First-principles data

Calculations on Ga$_{3}$AlP$_{3}$Sb (space group No. 160) with SG4 yield a cell volume per atom of 22.0 A^3/atom.
In the lab, InSb (F-43m) shows a volume of 33.85 Å³/atom (diffraction). With HSE06, we obtain for InSb-IV (space group No. 63) a cell volume per atom of 28.0 A^3/atom.